{"formula": "In₄SnO₈", "sg": "C2/m, monoclinic", "case": "-0.8% uniaxial deformation along [001]", "xc": "HSE06", "computed smallest direct gap [eV]": 2.751}
{"formula": "LaInSe₂", "sg": "R3̄m, rhombohedral", "case": "using the YInSe₂ cell parameters", "xc": "r²SCAN", "computed smallest direct gap [eV]": 1.332}
{"formula": "Pb₂GeSiO₈", "sg": "C2/m, monoclinic", "xc": "HSE06", "computed smallest direct gap [eV]": 1.567}
{"formula": "CsRbGeBr₄", "sg": "I4mm, tetragonal", "case": "under biaxial strain of +1% in the (110) plane", "xc": "HSE06", "computed smallest direct gap [eV]": 1.715}
{"formula": "SnCO2Cl", "sg": "C2/m", "xc": "TPSSh", "computed smallest direct gap [eV]": 3.272}
{"formula": "B1 ZnS", "xc": "HSE06", "computed smallest direct gap [eV]": 3.450, "experimental value": "ZnS (sphalerite, F-43m): band gap 3.6 eV (at Γ)"}
{"formula": "GeSiC₂", "sg": "P4̄m2, tetragonal", "xc": "GGA-PBEsol", "computed smallest direct gap [eV]": 1.753}
{"formula": "BaAs", "sg": "P6̄m2, hexagonal", "case": "using the BaSb cell parameters", "xc": "GGA-PBEsol", "remark": "doubtful: the gap is so narrow that the bands may be crossed or inverted", "computed smallest direct gap [eV]": 0.595}
{"formula": "In2Al2N3P", "sg": "Cm", "case": "+0.5% uniaxial strain along [001]", "xc": "HSE06", "computed smallest direct gap [eV]": 0.548, "energy relative to the unstrained cell [meV/atom]": 0.206, "uniaxial stress, positive in tension [GPa]": 0.884}
{"formula": "Ge₄SnTe₅", "sg": "R3̄m, rhombohedral", "xc": "HLE17", "computed smallest direct gap [eV]": 0.590}
{"formula": "SiGe", "sg": "P-3m1", "xc": "r²SCAN", "computed smallest direct gap [eV]": 0.406}
{"formula": "ZnHgSi₂O₆", "sg": "R3, rhombohedral", "xc": "GGA-PBEsol", "computed smallest direct gap [eV]": 1.978}
{"formula": "CdTiBr₆", "sg": "R3̄, rhombohedral", "xc": "r²SCAN", "computed smallest direct gap [eV]": 1.599}
{"formula": "AgTaO₃", "sg": "R3̄c, rhombohedral", "xc": "r²SCAN", "computed smallest direct gap [eV]": 2.397}
{"formula": "Be₅Pt", "sg": "F4̄3m, cubic", "case": "strained +1.12% in shear between [001] and [110]", "xc": "rSCAN", "computed smallest direct gap [eV]": 0.851}
{"formula": "Li₂GaBS₄", "sg": "I4̄, tetragonal", "case": "using the Li₂ScBS₄ cell parameters", "xc": "mBJ", "computed smallest direct gap [eV]": 4.445}
{"formula": "LiCuInAlTe₄", "sg": "I4̄, tetragonal", "case": "ε = +3% along [110], all other strain components zero", "xc": "r²SCAN", "computed smallest direct gap [eV]": 1.455}
{"formula": "CsRbLi₄BiSb", "sg": "Pmm2, orthorhombic", "case": "4 GPa", "xc": "HSE06", "computed smallest direct gap [eV]": 1.405}
{"formula": "InGa₂P₂As", "sg": "I4̄m2, tetragonal", "case": "0.5 GPa", "xc": "r²SCAN", "computed smallest direct gap [eV]": 1.208}
{"formula": "Mg₅S₃SeTe", "sg": "R3m, rhombohedral", "xc": "r²SCANh", "computed smallest direct gap [eV]": 2.424}
{"formula": "BeCd₃Te₄", "sg": "Amm2, orthorhombic", "xc": "HSE06", "computed smallest direct gap [eV]": 1.827}
{"formula": "Mo3Se3S2Te", "sg": "P1", "case": "on the lattice of Hf3Se3S2Te", "xc": "rVV10", "computed smallest direct gap [eV]": 0.414}
{"formula": "RbLi₅Bi₂", "sg": "P3m1, trigonal", "xc": "B1WC", "computed smallest direct gap [eV]": 0.525}
{"formula": "GaVO₄", "sg": "F4̄3m, cubic", "xc": "HSE06", "computed smallest direct gap [eV]": 5.567}
{"formula": "SrCuSeF", "sg": "P4/nmm", "xc": "MS-B86bl", "computed smallest direct gap [eV]": 1.475, "experimental value": "SrCuSeF (P4/nmm): band gap 2.8 eV (film, UV-vis-NIR optical transmission)"}
{"formula": "Ag₅BrI₄", "sg": "I4/mmm, tetragonal", "case": "under biaxial strain of -2% in the (110) plane", "xc": "HSE06", "computed smallest direct gap [eV]": 3.159}
{"formula": "In₃Ga₃AlAs₇", "sg": "R3m, rhombohedral", "case": "using the In₃Ga₃AlP₇ cell parameters", "xc": "HSE12", "computed smallest direct gap [eV]": 1.617}
{"formula": "Mg₂CdZn₃O₆", "sg": "P3m1, trigonal", "xc": "HSE06", "computed smallest direct gap [eV]": 3.046}
{"formula": "BeZn₃Te₄", "sg": "I4̄2m, tetragonal", "case": "(001)-plane biaxial strain: +2%, cell clamped out of plane", "xc": "r²SCAN+D3(BJ)", "computed smallest direct gap [eV]": 2.083}
{"formula": "HfZrTi₂S₈", "sg": "P3m1, trigonal", "case": "ε = -3% along [112̄0], all other strain components zero", "xc": "HISS", "computed smallest direct gap [eV]": 1.518}
{"formula": "Mg2C3", "sg": "C2/m", "case": "-1.5% biaxial strain in the (100) plane", "xc": "HSE06", "computed smallest direct gap [eV]": 3.426, "energy relative to the unstrained cell [meV/atom]": 2.357, "mean in-plane stress, positive in tension [GPa]": -2.389}
{"formula": "SnCdHgZnS₄", "sg": "Pm, monoclinic", "xc": "evGW@r²SCAN", "computed smallest direct gap [eV]": 2.966}